Calculated properties

* Pt3SnC32S16F48 [P-1], spin polarization neglected: r2SCAN+D4 formation enthalpy -1.09 eV per atom
* (11-1)-oriented Pd5B2 surface [C2/c]: r²SCAN electron work function 4.84 eV
* Ti3VN2 [Cmcm], neutral N vacancy: r²SCAN total magnetic moment change ΔM upon vacancy formation 0.98 Bohr magnetons
* barium antimonate [P-31m], H in an interstitial position: the study of a defect (r2SCAN, against HSE06's band edges, with one trapped carrier's self-interaction removed) formation energy of the defect with the Fermi level at mid-gap, under growth conditions that favour it 0.06 eV
* (10-12)-oriented BaLa2Te3 surface [P-3m1]: r2SCAN+rVV10 electron work function 2.55 eV
* SrSnP [P4/nmm]: r2SCAN+rVV10 cell volume per atom 28.3 Å^3/atom
* (0001)-oriented MoRu7 surface [P-6m2]: RPA, on RPBE's structures RPA adsorption energy of CO -1.62 eV
* calcium titanate [R3c]: r²SCAN formation enthalpy -3.44 eV per atom [experiment: CaTiO3 (Pnma): formation enthalpy -1660.6 kJ/mol, or -3.4422 eV/atom (298 K)]
* HoZn2 [Imma]: r²SCAN ρ 8.49 g cm⁻³, energy relative to the most stable decomposition products -49 meV/atom, density of states at the Fermi level 0.51 per eV per atom
* Na2GeS3 [P2_1/c]: HSE06 calculated minimum vertical gap between the valence and conduction bands 3.68 eV
* Ca2AlO3Br [P4/nmm]: HSE06 calculated band gap Eg 5.66 eV
* Y12Co6Ag [Im-3]: r²SCAN largest atom-resolved magnetic moment 0.91 Bohr magnetons, Js 0.02 T, abs((N_↑ − N_↓)/(N_↑ + N_↓)) at EF 38 %, E(lowest non-FM order) − E(FM) 10 meV per magnetic atom
* YMg16In7P8N32 [Cm]: r2SCANh formation enthalpy -0.92 eV per atom
* Sc24In7AlS48 [R3]: r²SCAN G 35 GPa, Young's modulus 93 GPa
* V2Sb [Pmmn], spin polarization neglected: r²SCAN formation enthalpy -0.13 eV per atom
* Y3GaO6 [Cmc2_1]: an optimally tuned hybrid (PBE-based, with a spin-orbit correction) calculated smallest vertical gap minus fundamental gap at the optimally tuned hybrid level 0.12 eV
* (130)-oriented CoIr4 surface [I4/m]: r²SCAN electron work function 4.87 eV
* Hf2ZrN4 [C2/m]: HSE06 calculated band gap Eg 1.82 eV
* Co6Si2B [P-62m], spin polarization neglected: r²SCAN cell volume per atom 9.7 Å^3/atom
* pyrite-type palladium diantimonide: r2SCAN+rVV10 cell volume per atom 22.8 Å^3/atom [experiment: volume 22.51 Å³/atom (diffraction)]
* (221)-oriented orthorhombic Ti3Sn surface: r²SCAN surface formation energy 1.64 J m⁻²
* CaSn4Te5 [I4/m]: r2SCAN+rVV10 formation enthalpy -0.59 eV per atom
* BaPdGe2 [Cmcm]: r2SCAN+rVV10 ρ 6.97 g cm⁻³, energy relative to the most stable decomposition products 30 meV/atom, cohesive energy Ec 4.36 eV per atom, density of states at the Fermi level 0.57 per eV per atom
* karrooite (magnesium dititanate) [Cmcm], Ti-site Nb: the study of a defect in HSE06 (with r2SCAN's lattice and size correction) HSE06 donor charge transition level below the conduction band minimum 0.38 eV, deepest defect energy level above the VBM or below the CBM, whichever is closer (DFT-HSE06) 0.38 eV
* MgZnS2 [P-4m2], neutral Zn vacancy, Zn-rich chemical potentials: r2SCAN+rVV10 formation enthalpy 4.99 eV
* Cd5Se4S [Imm2]: DD-r2SCANH with spin-orbit coupling excess of the smallest direct bandgap over the fundamental bandgap at the DD-r2SCANH level 0.00 eV
* 15R-zinc sulfide [R3m]: HSE06 magnetic moment 0.00 Bohr magnetons per atom
* wurtzite-derived Zn3WN4: HSE06 calculated minimum vertical gap between the valence and conduction bands 4.08 eV, calculated Eg (with SOC) 3.85 eV [experiment: band gap 4.0 eV (powder, diffuse reflectance)]
* (321)-oriented Zr2Pd surface [I4/mcm]: r2SCAN+rVV10 surface formation energy 2.06 J m⁻²
* (100)-oriented lutetium sulfide surface [Fddd]: r²SCAN valence band maximum below the vacuum level 5.62 eV
* AgP15 [P-1], W on P's site: r2SCAN+rVV10, against HSE06's band edges EC − ED 1.18 eV, energy of the defect's acceptor level (E_VBM = 0) 0.84 eV, ionisation energy of the defect's deepest level with respect to the closer band edge 0.80 eV, defect-related photoluminescence (PL) peak energy 0.67 eV, classical barrier for nonradiative carrier capture 0.66 eV
* (210)-oriented orthorhombic MnNiSi surface: RPBE DFT-RPBE OH adsorption energy 0.40 eV